| Formula | Symmetry | System | Functional | Result | lab value |
|---|---|---|---|---|---|
| Zn2GePbP4 | I-4 | - | SevenNet-0 (machine-learned potential) | K0 56 GPa | - |
| Ta5Mn4Ni | P4/mmm | +1% (001) biaxial strain | PBEsol | mean atomic volume 14.0 Å3/atom | - |
| 6R-TaS2 | R3m | - | rev-vdW-DF2 | mean atomic volume 19.0 Å3/atom | TaS2 (Fmm2): volume = 35.06 Å³/atom (diffraction) |
| MnNi6Cd | P-6m2 | - | r2SCAN | mean atomic volume 12.0 Å3/atom | - |